DFT results

Ba2SrTi3O9 [P4mm] / hybrid DFT (HSE06) / calculated smallest valence-to-conduction band gap at the same k-point 3.547 eV
Mo3WS8, sheet / DFT (LDA) / calculated smallest valence-to-conduction band gap at the same k-point 1.830 eV
monoclinic HfO8Ti3 [#3] / r²SCAN0 / calculated smallest valence-to-conduction band gap at the same k-point 5.288 eV
trigonal Mo2SSe2Te [#156] / DFT (r2SCAN) / calculated smallest valence-to-conduction band gap at the same k-point 0.749 eV
hexagonal MgTe4Y2 [#187], +2% biaxial strain in the (0001) plane, other dimensions held / HSE06@PBE / calculated smallest valence-to-conduction band gap at the same k-point 1.998 eV
RbNaO [P4/nmm] / PBE+D3(BJ) / calculated smallest valence-to-conduction band gap at the same k-point 0.999 eV
PbZnS2 [R-3m], -4.5% biaxial strain in the (0001) plane / rev-vdW-DF2 / calculated smallest valence-to-conduction band gap at the same k-point 0.871 eV
Se2Sn, atomically thin sheet, on the lattice of SnS2 / DFT-PBEsol / calculated smallest valence-to-conduction band gap at the same k-point 1.026 eV
B1 SrTe, -1.6% biaxial strain in the (001) plane / DFT (LDA) / calculated smallest valence-to-conduction band gap at the same k-point 2.088 eV; vs experiment: unstrained SrTe (Fm-3m): smallest direct gap 3.6 eV (optical spectroscopy)
B4NPAs2 [P-42m] / WC / calculated smallest valence-to-conduction band gap at the same k-point 0.399 eV
tetragonal AlInO3 [#140] / HSEsol / calculated smallest valence-to-conduction band gap at the same k-point 2.100 eV
rhombohedral AlGaO3 [#155] / mBJ / calculated smallest valence-to-conduction band gap at the same k-point 6.167 eV; vs experiment: AlGaO3 (alloy, R-3c): band gap 6.45 eV (film, XPS energy-loss onset)
cubic O2Zr / BLYP / calculated smallest valence-to-conduction band gap at the same k-point 3.630 eV; vs experiment: O2Zr (monoclinic, P21/c): smallest direct gap 5.3 eV (electron energy loss spectroscopy)
rhombohedral Al2Cs2O3S [#166], +1.5% biaxial strain in the (0001) plane / WC / calculated smallest valence-to-conduction band gap at the same k-point 3.170 eV
monoclinic AlN2Sc [#12], -1.6% biaxial strain in the (010) plane / DFT (LDA) / calculated smallest valence-to-conduction band gap at the same k-point 1.600 eV
SnHfO4 [Cmmm] / DFT (r2SCAN) / calculated smallest valence-to-conduction band gap at the same k-point 3.054 eV